Calculated properties

Q: What does HSE06 hybrid DFT give for CdSc₂O₄ in R3m (fixed Sc₂ZnO₄ cell)?
A: The computed minimum direct energy gap is 4.029 eV.

Task: estimate the HSE06 hybrid DFT result for VBiO₄ in C2/m.
Answer: V/N 16.5 Å3/atom
Experiment gives VBiO4 (Pbcn) a volume of 13.51 Å³/atom (diffraction).

Task: estimate the GGA-PBEsol result for AlGaSc₃N₅ in R3m (-3% uniaxial strain parallel to [0001]).
Answer: strain energy Es 9.307 meV per atom and axial stress under uniaxial loading (tensile positive) -7.528 GPa

Q: What does HSE06 hybrid DFT give for ScIrGa2 in Cmcm (-1.5% uniaxial strain along [010])?
A: The computed bandgap is 0.00 eV.

Q: What does GGA-PBEsol give for Ba2TaVN6 in Amm2 (remark: doubtful: the cell and its end members may not have kept one structure)?
A: The mixing enthalpy with respect to Cmcm BaVN₃ and Cmcm BaTaN₃ is 12.70 meV per atom.

Q: What does HSE12 give for GeSi₇ in P4̄m2?
A: The computed minimum direct energy gap is 1.445 eV.

Task: estimate the HSE06 hybrid DFT result for Ga₂InN₂Sb in Imm2.
Answer: computed bandgap 0.00 eV

Task: estimate the GGA-PBEsol result for La₃P₂S in P3̄m1 (remark: without LO-TO splitting).
Answer: highest optical phonon frequency at Γ 267 cm-1

Task: estimate the DFT-LDA result for AgZnBaGe₂ in I4̄m2.
Answer: density of states within about 0.2 eV of the Fermi energy 0.305 states/eV per atom

Q: What does r2SCAN meta-GGA give for Sn₄Co₂Pd in R3̄m?
A: The formation enthalpy is -0.06 eV per atom.

Q: What does MACE-MPA-0 (machine-learned potential) give for NiMgO₂ in I4₁/amd (+1% equibiaxial strain in (001)) (remark: not the ground state)?
A: The strain energy Es is 1.625 meV per atom and the avg. in-plane stress (+ = tension) is 2.660 GPa.

Q: What does PET-OMAD-S (machine-learned potential) give for InKCl₃ in R3 (-0.5% equibiaxial strain in (0001))?
A: The V/N is 30.7 Å3/atom.

Q: What does optB88-vdW give for AuMg₂As in Fm3̄m?
A: The G_VRH is 28.45 GPa, the Young's modulus (Voigt–Reuss–Hill average) is 75.33 GPa, the elastic stiffness coefficient c11 is 132.2 GPa, the elastic stiffness coefficient c12 is 40.93 GPa, the elastic stiffness coefficient c44 is 20.53 GPa and the ν (Hill average) is 0.324.

Q: What does GGA-PBEsol give for Mo4SnPb3O16 in R3?
A: The bulk modulus is 24 GPa.

Q: What does GGA-PBEsol give for BiScK₂Te₄ in P2/m?
A: The G_VRH is 17.62 GPa, the Young's modulus (Voigt–Reuss–Hill average) is 44.23 GPa, the ν (Hill average) is 0.255, the polycrystalline P-wave velocity is 3.219 km s⁻¹, the transverse wave speed cT in a polycrystalline solid is 1.845 km s⁻¹ and the θD^el is 188.8 K.

Task: estimate the HSE12 result for W₅Ta₃ in Im3̄m (remark: without LO-TO splitting).
Answer: highest optical phonon frequency at Γ 213 cm-1

Task: estimate the r2SCAN meta-GGA result for MoN in P6₃/mmc (-2.4% equibiaxial strain in (112̄0)).
Answer: εzz (z normal to the (112̄0) plane) 1.809 %

Task: estimate the r2SCAN+D3(BJ) result for TiCsO₆I in P312 (-2% equibiaxial strain in (0001)).
Answer: strain energy Es 9.514 meV per atom and avg. in-plane stress (+ = tension) -4.483 GPa

Q: What does r2SCAN meta-GGA give for HgAgNaGeSSe₃ in P1 (remark: doubtful: the cell and its end members may not have kept one structure)?
A: The mixing enthalpy with respect to Cm Ag₂HgGeSSe₃ and Cm Na₂HgGeSSe₃ is 8.342 meV per atom.

Q: What does WC give for CaAgZnSi2 in I-4m2 (+3% biaxial strain in the (001) plane)?
A: The density of states within about 0.2 eV of the Fermi energy is 0.233 states/eV per atom.

Task: estimate the r2SCAN+rVV10 result for Au3VSe4 in P-43m (+0.75% biaxial strain in the (110) plane).
Answer: strain energy Es 0.498 meV per atom and avg. in-plane stress (+ = tension) 0.399 GPa

Task: estimate the r2SCAN meta-GGA result for Sr2CaB2O6 in C2/m.
Answer: V/N 12.5 Å3/atom

Task: estimate the DFT-LDA result for InBiS2 in P2/c.
Answer: density of states within about 0.2 eV of the Fermi energy 0.141 states/eV per atom

Q: What does SG4 give for Ti4TaV3C4 in R3m?
A: The computed bandgap is 0.00 eV.

Task: estimate the MS2 result for TaPtIn in F-43m.
Answer: V/N 19.7 Å3/atom

Task: estimate the HSE06 hybrid DFT result for NiK₄P₂S₈ in P1̄.
Answer: computed minimum direct energy gap 3.077 eV

Task: estimate the GGA-PBEsol result for Mn3AuN in Pm-3m (remark: not the ground state; without LO-TO splitting).
Answer: highest optical phonon frequency at Γ 578 cm-1

Task: estimate the r2SCAN meta-GGA result for FeCo2Ge in P4/mmm.
Answer: V/N 11.7 Å3/atom

Q: What does MS-B86bl give for AlGa₃PAs₃ in Amm2 (+1.5% equibiaxial strain in (001))?
A: The V/N is 23.1 Å3/atom.

Task: estimate the PBEsol+D3 result for InAl₂As₂Bi in P3m1.
Answer: elastic stiffness coefficient c44 23.42 GPa, ν (Hill average) 0.299, polycrystalline P-wave velocity 4.178 km s⁻¹, transverse wave speed cT in a polycrystalline solid 2.236 km s⁻¹ and θD^el 246.9 K

Task: estimate the HSE06 hybrid DFT result for TiB in Pnma.
Answer: computed bandgap 0.00 eV
Measurements on TiB (Pnma) find a band gap of 0 eV (a metal, no gap).

Q: What does GGA-PBEsol give for RhCu2 in C2/m (remark: without LO-TO splitting)?
A: The highest optical phonon frequency at Γ is 263 cm-1.